Calculated properties

(100)-oriented Ag1 As2 Co1 Sr1 surface (space group #129), 8.7 Å film | PBE | vacuum work function: 3.79 eV
(001)-oriented Co1 Ni1 surface (space group #227), 6.9 Å film | r²SCAN | vacuum work function: 4.67 eV
(10-10)-oriented Hf1 N3 Ti2 surface (space group #164), 10.6 Å film | SCAN | vacuum work function: 4.12 eV
S2 Se4 Sn1 Ta1 Zr1, nanosheet | r²SCAN | vacuum work function: 5.54 eV
NbSi2, (0001) film, about 13 Å thick, with Ta for the outermost Nb | LDA | vacuum work function: 4.48 eV
S6 Ta2 W1 (space group #8), nanosheet, 1 layer | LDA | vacuum work function: 6.13 eV
SrLaPd4As4 (space group C2/m), (010) surface, 4.3 Å film | PBE | vacuum work function: 3.84 eV
Bi2 Ge1 S2 Te2, substitutional P impurity at the S site (PS) (6-fold site) in a sheet, 1 in 8 | LDA (remark: doubtful) | vacuum work function: 5.77 eV
(110)-oriented half-Heusler YAuSn surface, 9.4 Å film | PBEsol | vacuum work function: 3.88 eV
(010)-oriented Mo3 N2 Ti1 surface (space group #44), 4.2 Å film | r²SCAN | vacuum work function: 3.85 eV
hcp Zn (space group P63/mmc), (0001) surface, 4.9 Å film | PBE | vacuum work function: 4.34 eV [experiment: work function 4.4 eV (single crystal, (0001) face, photoemission)]
(010)-oriented Pd1 Pt1 Si2 surface (space group #26), 18.0 Å film | PBE | vacuum work function: 4.65 eV
(001)-oriented gamma-elemental iron surface, 7.0 Å film | PBE (remark: not the ground state) | vacuum work function: 4.72 eV [experiment: Fe (γ, Fm-3m): work function 4.68 eV (flagged relatively uncertain, photoemission)]
(100)-oriented Hf1 O4 W1 surface (space group #31), 7.6 Å film | r²SCAN | vacuum work function: 2.76 eV
(100)-oriented Co1 Si2 Ti1 Zr1 surface (space group #119), 5.7 Å film | PBE | vacuum work function: 4.00 eV
(11-20)-oriented C2 Cr1 Ti1 surface (space group #166), 8.8 Å film | LDA | vacuum work function: 4.51 eV
W2FeB2 (space group Immm), (100) surface, 11.1 Å film | PBE (remark: doubtful) | vacuum work function: 4.64 eV
(11-20)-oriented α-elemental bismuth surface, 11.5 Å film | LDA | vacuum work function: 4.28 eV [experiment: Bi (R-3m): work function 4.32 eV (approximate, photoelectric threshold)]
carbon (C) (space group #166), nanosheet, 2 layers | vdW-DF-C09 | vacuum work function: 4.59 eV [experiment: C (graphene, P63/mmc): work function 4.6 eV (monolayer)]
(100)-oriented P1 V1 Zr1 surface (space group #62), 9.8 Å film | PBEsol | vacuum work function: 4.65 eV
MoP (space group P63/mmc), (10-10) surface, 8.3 Å film | LDA | vacuum work function: 5.01 eV
(110)-oriented Al2 Co1 Cu1 surface (space group #123), 6.1 Å film | PBE | vacuum work function: 4.69 eV
(0001)-oriented t-tellurium surface, 13.9 Å film | LDA | vacuum work function: 4.81 eV [experiment: Te (P3121): work function 4.7 eV (contact potential)]
TaWMoS6, neutral S vacancy (next to 1 Mo and 2 Ta) in a sheet, 27-atom cell | r²SCAN (remark: doubtful) | vacuum work function: 5.97 eV